Computed values

Within HSE06, CuSi23O48 [#1] is found to have a theoretical energy gap of 2.05 eV. Within HSEsol, Sr7Al12WO24Se2 [#8] is found to have a theoretical energy gap of 1.78 eV. LiTlMgSe3 [#8] was studied in G0W0 with spin-orbit coupling, where its theoretical energy gap equals 2.31 eV. Within HSE06, BiMg2O2(PO4) [#63] is found to have a theoretical energy gap of 5.08 eV. Cd8Ga8BiP7S8 [P1] was studied in r2SCANh, where its theoretical energy gap equals 1.86 eV. Within r2SCAN+rVV10, Sn8Po(CN)(SCN)7F8 [Cm] is found to have a theoretical energy gap of 2.56 eV. SrAl2Te4 [#97] was studied in HSE06, where its theoretical energy gap equals 2.15 eV. ZnGa2SnP4 [I-42m] was studied in G0W0 with spin-orbit coupling, where its theoretical energy gap equals 2.14 eV. Experimentally, CeIn3 (Pm-3m) has a band gap of 0 eV (a metal, no gap). Within r2SCAN, CeIn3 [#221] is found to have a theoretical energy gap of 0.00 eV. Ba2Cu2HfSe5 [C2/m] was studied in HSE06, where its theoretical energy gap equals 0.81 eV. Within HSE06, KTlSbF5 [#63] is found to have a theoretical energy gap of 5.02 eV. ScSbS3 [#62] was studied in HSE06 with spin-orbit coupling, where its theoretical energy gap equals 2.07 eV. Within GW (G0W0 from r2SCAN), Sr2MgZr3O9 [#123] (start: r²SCAN) is found to have a theoretical energy gap of 4.13 eV. Sr8Pt7ZrTe8O48 [#149] was studied in r2SCANh, where its theoretical energy gap equals 3.72 eV. Within G0W0 with spin-orbit coupling, KGe2N3 [#36] is found to have a theoretical energy gap of 3.58 eV. ZrTiInN [#164] was studied in r2SCAN, where its theoretical energy gap equals 0.00 eV. CuAlCr4S8 [#216] was studied in HSE06, where its theoretical energy gap equals 2.12 eV. Na4Ti5O12 [P-3] was studied in HSE06, where its theoretical energy gap equals 4.21 eV. Within HSEsol, CaMg3Cd12Te16 [#217] is found to have a theoretical energy gap of 1.93 eV. CaSi7P10 [#1] was studied in r2SCAN, where its theoretical energy gap equals 1.22 eV. Within r2SCAN0, ordered Hf0.875Ti0.125O2 [#1] (NM calculation) is found to have a theoretical energy gap of 5.85 eV. Sr3WO6 [P21/c] was studied in HSE06, where its theoretical energy gap equals 4.60 eV. ZrTe7S8O32 [#1] was studied in HSE06, where its theoretical energy gap equals 4.24 eV. Experimentally, CuInSe1.5S0.5 (alloy, I-42d) has a band gap of 1.1 eV (film, 295 K, optical transmission). Within HSE06, Cu2In2Se3S [#5] is found to have a theoretical energy gap of 0.88 eV.